Computed values

Boltzmann equation in the hybrid HSE06, with Sr's mass set to 20.5 predicts that Sr2Zr7O16 [R-3] (temperature: 300, grain: 20, mass of: Sr, mass: 20.5) has a share of the lattice thermal conductivity that is tunnelling between modes at 300 K by the Boltzmann equation in HSE06, with one element's mass changed of 12.57 %, a share of the heat-carrying phonons' scattering that is by four-phonon collisions at 300 K by the Boltzmann equation in HSE06, with one element's mass changed of 3.5 %, a free path beyond which half of the heat is carried at 300 K by the Boltzmann equation in HSE06, with one element's mass changed of 35.8 nm, a lattice thermal conductivity along a at 300 K by the Boltzmann equation in HSE06, with one element's mass changed of 5.53 W/(m K), a lattice thermal conductivity along b at 300 K by the Boltzmann equation in HSE06, with one element's mass changed of 5.53 W/(m K) and a lattice thermal conductivity along c at 300 K by the Boltzmann equation in HSE06, with one element's mass changed of 5.99 W/(m K).

r2SCAN gives zinc aluminate spinel a volume of 9.4 Å³/atom. Experimentally, ZnAl2O4 (Fd-3m) has a volume of 9.46 Å³/atom (diffraction).

r²SCAN+rVV10 predicts that MgRhP [Pnma] has a net magnetic moment of 0.00 μB/atom.

r2SCAN gives the (120) surface of TaNbCu2Al2 [Amm2] a surface energy of 2.38 J/m2.

r²SCAN+U gives cubic spinel cobalt ferrite a free path beyond which half of the heat is carried at 300 K by the Boltzmann equation in r2SCAN+U of 164.3 nm and a share of the heat-carrying phonons' scattering that is by four-phonon collisions at 300 K by the Boltzmann equation in r2SCAN+U of 4.7 %.

r²SCAN, with independent particles predicts that K3Pd2O4 [Cmcm] has a film's extinction coefficient k at 365 nm of 0.27 and a film's refractive index n at 365 nm of 2.16.

Boltzmann equation in r²SCAN predicts that ZnWN2 [P63/mmc] has a share of the lattice thermal conductivity that is tunnelling between modes at 300 K by the Boltzmann equation in r2SCAN of 1.01 %, a ratio of the best direction's lattice thermal conductivity to the worst's at 300 K by the Boltzmann equation in r2SCAN of 3.28, a lattice thermal conductivity in its worst direction at 300 K by the Boltzmann equation in r2SCAN of 6.90 W/(m K), a mean width of the phonons, as a share of their frequency, at 300 K by the Boltzmann equation in r2SCAN of 1.24 %, a mean lattice thermal conductivity at 300 K by the Boltzmann equation in r2SCAN of 17.38 W/(m K) and a mean lattice thermal conductivity in r2SCAN at 300 K in grains of 20 nm of 8.4 W/(m K).

r²SCAN+rVV10 gives Dy3Rh2In3 [P-62m] a volume of 22.2 Å³/atom.

r²SCAN+rVV10 gives Cu2CdSiSe4 [I-42m] a net magnetic moment of 0.00 μB/atom.

r2SCAN predicts that a (10-17) slab of Pd4Ag3 [R-3m] has a work function of 4.87 eV.

HSE06 predicts that Cu3ScS3 [R-3] has a static dielectric constant of 17.0.

r²SCAN+rVV10 predicts that InGeS [R-3m] has a calculated least direct gap of 0.65 eV.

PBEsol predicts that Ba8In2Ga [C2/m] has a shear modulus of 10 GPa and a Young's modulus of 25 GPa.

r2SCAN gives Sc2Ir3Al [Cmmm] a formation energy of -1.08 eV/atom.

r²SCANh gives Na2W2O7 (disodium ditungstate) [Cmc21] a static dielectric constant of 94.1. When Na2W2O7 (Cmce) is measured, the static permittivity is 8.1 (ceramic, microwave frequency).

r2SCAN predicts that CeV2O5 [Cmcm] has a bulk modulus of 155 GPa.

r2SCAN predicts that Mn2InCr3Se8 [R-3m] has a highest vibration at Γ, without the longitudinal shift of 274 cm⁻¹, a share of the strongest infrared line in the strength of all of 50 %, a strength of the strongest infrared line of 1203 km/mol per formula unit, a strength per volume of all the infrared lines of 7.68 km/mol per Å³ and a frequency of the strongest infrared line of 251 cm⁻¹.

HSE06 gives Li2HfWO6 [R3] a calculated least direct gap of 4.75 eV and a calculated band gap with spin-orbit coupling of 4.53 eV.

Meep, on r²SCAN predicts that V5Mo [P-3m1] has a wire-grid extinction ratio at 365 nm of 44.5 dB and a wire-grid transmittance at 365 nm of 62 %.

revTPSS gives Mn3Al2B2 [Cmmm] a volume of 9.9 Å³/atom.

an optimally tuned hybrid (PBE-based) predicts that β-NaFeO2-type zinc germanium dinitride has a tuned share of exact exchange at short range of 22.3 % and a spread of the Wannier function that it's tuned on of 1.44 Å².

r²SCAN+rVV10 predicts that AlSb2Te [P4/mmm] has a formation energy of -0.04 eV/atom.

HSE06, on the structure from r²SCAN gives HfTi2O6 [P42/mnm] an electronic permittivity in HSE06 of 5.32.

r2SCAN predicts that Hf3MoZn2 [Cmmm] has a shear modulus of 52 GPa and a Young's modulus of 137 GPa.